CsAlSe2 (C2/c); the study of doping limits (r2SCAN, against HSE06's band edges); p-type Fermi level limit above E_v: -0.51 eV; n-type doping limit (E_CBM − E_F): 0.37 eV
YHf3Sb2 (P4/nmm); DFT-r2SCAN; volumetric mass density: 10.20 g/cm³; formation energy with respect to competing phases: 98 meV/atom; cohesive energy (E_coh): 5.38 eV per atom; electronic DOS g(E_F): 0.86 per eV per atom
Li2Ca2MgSn2Te6 (R3m); G₀W₀@r2SCAN (with r2SCAN's spin-orbit coupling added); theoretical lowest direct G₀W₀ quasiparticle gap including SOC: 1.07 eV; lowest direct bandgap relative to the fundamental bandgap (one-shot GW with spin-orbit interaction): 0.00 eV
SrPt2Si2 (P4/nmm); DFT-r2SCAN; B_0: 126 GPa
CrB-type NbB (Cmcm); DFT-r2SCAN; volumetric mass density: 7.54 g/cm³; cohesive energy (E_coh): 7.16 eV per atom; electronic DOS g(E_F): 0.233 per eV per atom [experimental value: density 7.57 g/cm³ (δ, orthorhombic, theoretical density)]
Cs16TlAg8Bi7Cl48 (Fm-3m), (111)-oriented surface; DFT-r2SCAN; E_surf: 0.19 J m⁻²
TiCo2Ni (P4/mmm), (001)-oriented surface; DFT-r2SCAN; E_surf: 2.68 J m⁻²
K4Ta2Se9 (P21/c); DFT-r2SCAN; theoretical smallest direct band-gap energy E_g,dir: 1.75 eV
AcI3 (actinium iodide) (P21/m), (10-2)-oriented surface; r2SCAN+rVV10; E_surf: 0.17 J m⁻²
wakefieldite (yttrium orthovanadate); DFT-HSE06; magnetic moment per atom: 0.00 μ_B/atom
SnCl2 (stannous chloride) (P-3m1), (11-22)-oriented surface; r2SCAN+rVV10 (remark: perhaps lowered by a distortion); E_surf: 0.10 J m⁻²
Os5GaAl7 (I4mm); DFT-r2SCAN; magnetic moment per atom: 0.00 μ_B/atom
BaSrSiO4 (P212121); a calculation of Ce³⁺'s light (PBEsol ΔSCF and a learned potential's force constants); width of each of the two Ce³⁺ emission bands at 300 K: 220 meV
La2O3 (C2/m); DFT-HSE06; theoretical energy gap: 4.35 eV [experimental value: La2O3 (P-3m1): band gap 5.4 eV]
ScPS (Pnma); DFT-r2SCAN; weighted surface energy of the Wulff shape: 0.57 J m⁻²; fraction of the Wulff shape covered by the predominant {hkl} family: 44 %; flatness of the Wulff polyhedron: 1.97; crystal elongation from the Wulff construction: 1; equilibrium morphology sphericity: 0.82; formation energy ΔE_f for a 5 nm crystallite: -1.483 eV per atom
WMo2C2O2 (R-3m), (0001)-oriented surface; DFT-r2SCAN; E_vac − E_F: 7.54 eV